Simulation summary

compound & space group & case & method & remark & result & experiment \\
\hline
ZrGaAl2 & I4/mmm & at 15 GPa & MACE-MPA-0 (machine-learned potential) & without LO-TO splitting & top optical phonon 360 cm⁻¹ & - \\
CoPt$_2$Al$_4$ & R$\bar{3}$m, no. 166 & +1.2% biaxial strain in the (0001) plane & HSE06 hybrid DFT & - & volume 15 Å³ per atom & - \\
MgLaNS & R3m, no. 160 & - & MGGAC & doubtful & hole mass (harmonic mean over directions) 1.287 m_e & - \\
Pd & Fm-3m & +1.5% biaxial strain in the (111) plane & MEAM (force field) & - & volume 15 Å³ per atom & unstrained Pd (Fm-3m): volume = 14.75 Å³/atom (diffraction) \\
YScV$_2$O$_8$ & I$\bar{4}$, no. 82 & +0.75% biaxial strain in the (001) plane & DFT (PBEsol) & - & energy relative to the unstrained cell 1.131 meV/atom; mean in-plane stress, positive in tension 2.179 GPa & - \\
ordered Sr$_{0.25}$Ca$_{0.75}$O & Pm$\bar{3}$m, no. 221 & +2% biaxial strain in the (001) plane & DFT (PBEsol) & - & energy relative to the unstrained cell 7.629 meV/atom; mean in-plane stress, positive in tension 4.226 GPa & - \\
Ru$_2$NiAl$_3$ & P4/mmm, no. 123 & - & PET-OMat-S (machine-learned potential) & - & volume 13 Å³ per atom & - \\
GaAl$_3$P$_3$Sb & Cm, no. 8 & -3% uniaxial strain along [010], other dimensions held & r2SCAN meta-GGA & - & lowest optical phonon at the zone centre (negative if imaginary) 61.99 cm⁻¹ & - \\
SrAu$_2$MgSn & I$\bar{4}$m2, no. 119 & - & r2SCAN meta-GGA & - & resistivity at 300 K 26 μΩ cm & - \\
La$_4$YLiS$_8$ & I$\bar{4}$, no. 82 & - & DFT (PBEsol) & - & mean electron mass 0.61 electron masses & - \\
Sc$_2$HfS$_4$ & Cmmm, no. 65 & - & SevenNet-0 (machine-learned potential) & - & energy of formation -1.8 eV per atom & - \\
InGa$_3$P$_2$As$_2$ & P3m1, no. 156 & at 1 GPa & PET-OMAD-S (machine-learned potential) & without LO-TO splitting & top optical phonon 361 cm⁻¹ & - \\
2H-SnS$_2$ & - & -0.8% biaxial strain in the (10-10) plane & HSE06+D3 & - & lowest optical phonon at the zone centre (negative if imaginary) 206.6 cm⁻¹ & - \\
1T-MnSe$_2$ & - & +0.75% biaxial strain in the (0001) plane & HSE06 hybrid DFT & - & density of states within about 0.2 eV of the Fermi level 0.245 states/eV per atom; spin polarisation near the Fermi level 90.10 %; largest spin moment on one atom 3.800 μB & unstrained MnSe2 (cubic, Pa-3): ordered moment = 5 μB (for Mn, 4.2 K) \\
MnRh$_2$Ga & Fm$\bar{3}$m, no. 225 & - & optPBE-vdW & - & volume 14 Å³ per atom & - \\
ordered Sc$_{0.5}$In$_{0.5}$N & Pmmn, no. 59 & -3% uniaxial strain along [001] & OFR2 & - & energy relative to the unstrained cell 10.98 meV/atom; uniaxial stress, positive in tension -9.912 GPa & - \\
LuInNb2O8 & Cm & - & HSE06 hybrid DFT & - & theoretical band gap 4.9 eV & - \\
L-Mg$_2$NF & - & at 5 GPa & DSH & - & theoretical smallest direct gap 4.950 eV & - \\
CaTa$_2$O$_6$ & Imm2, no. 44 & - & r2SCAN meta-GGA & - & lowest optical phonon at the zone centre (negative if imaginary) -78.90 cm⁻¹; mean electronic relative permittivity 4.848; long-wavelength refractive index (mean over directions) 2.202 & - \\
MgPbZnSe$_3$ & P3m1, no. 156 & - & BLYP & - & energy of formation -0.9 eV per atom & - \\
ordered Nb$_{0.25}$Ta$_{0.75}$ & Immm, no. 71 & at 8 GPa & MS0 & - & volume 17 Å³ per atom & - \\
wurtzite GaN & P63mc & +4.5% shear strain between [1-100] and [11-20] & HISS & without LO-TO splitting & top optical phonon 745 cm⁻¹ & unstrained GaN (P63mc): highest zone-centre phonon = 692 cm⁻¹ (300 K, inelastic x-ray scattering) \\
BaRh$_2$Sn & R$\bar{3}$m, no. 166 & -0.75% uniaxial strain along [0001] & r²SCAN+SOC & - & density of states within about 0.2 eV of the Fermi level 0.682 states/eV per atom; mean Fermi velocity 4.436 10⁵ m/s; energy relative to the unstrained cell 0.394 meV/atom; uniaxial stress, positive in tension -0.640 GPa & - \\
K$_3$La$_3$S$_3$TeSe$_2$ & Cm, no. 8 & - & MACE-MPA-0 (machine-learned potential) & - & shear modulus (Hill average) 17.92 GPa; Young's modulus (Hill average) 44.61 GPa; highest zone-centre vibration of the computed cell 204.5 cm⁻¹; energy of mixing from KLaSSe and KLaSTe in the R3m structure 4.354 meV/atom; Poisson's ratio (Hill average) 0.245; longitudinal speed of sound in a polycrystal 3.682 km/s & - \\